{"formula": "AsS", "sg": "Pbcn", "xc": "r2SCAN+rVV10", "bulk modulus B_0 [GPa]": 24, "observed": "AsS (P21/c): bulk modulus = 10.5 GPa (single crystal, hydrostatic single-crystal X-ray diffraction to 5.4 GPa)"}
{"formula": "cubic spinel zinc indate", "xc": "r2SCAN+rVV10", "bulk modulus B_0 [GPa]": 161}
{"formula": "PtCa₃Sb₂", "sg": "Pnma", "xc": "r2SCAN+rVV10", "bulk modulus B_0 [GPa]": 50}
{"formula": "pyrite-type platinum diphosphide", "xc": "DFT (r2SCAN)", "bulk modulus B_0 [GPa]": 192}
{"formula": "CuMnCl3", "sg": "R-3", "xc": "DFT-PBEsol", "bulk modulus B_0 [GPa]": 16}
{"formula": "ReY₃B₇", "sg": "Cmcm", "xc": "DFT (r2SCAN)", "bulk modulus B_0 [GPa]": 175}
{"formula": "VTi₄Si₃", "sg": "I4/mcm", "xc": "r2SCAN+rVV10", "bulk modulus B_0 [GPa]": 165}
{"formula": "CsMoO2F3", "sg": "Imma", "xc": "r2SCAN+rVV10", "bulk modulus B_0 [GPa]": 28}
{"formula": "B1 titanium carbide", "xc": "DFT (r2SCAN)", "bulk modulus B_0 [GPa]": 264, "observed": "bulk modulus = 242 GPa (cubic, polycrystal, 293 K)"}
{"formula": "Hf₅B₆", "sg": "Cmmm", "xc": "DFT (r2SCAN)", "bulk modulus B_0 [GPa]": 215}
{"formula": "NiMg₇O₈", "sg": "P4/mmm", "xc": "r2SCAN+U", "bulk modulus B_0 [GPa]": 171}
{"formula": "HfSc₅C₄", "sg": "C2/m", "xc": "DFT (r2SCAN)", "bulk modulus B_0 [GPa]": 119}